First-principles data

Experimentally, unstrained Si3N4 (P63/m) has an electronic permittivity of 4. Experimentally, unstrained Si3N4 (amorphous) has a refractive index of 2.02 (at 633 nm). With r2SCAN+D3(BJ), we obtain for gamma-trisilicon tetranitride [No. 227] (+5.4% shear strain between [001] and [110]) a lowest optical-branch frequency at the BZ center (negative for an imaginary mode) of 313.4 cm-1, a ⟨ε∞⟩ of 4.902 and a long-wavelength index of refraction (isotropic average) of 2.214.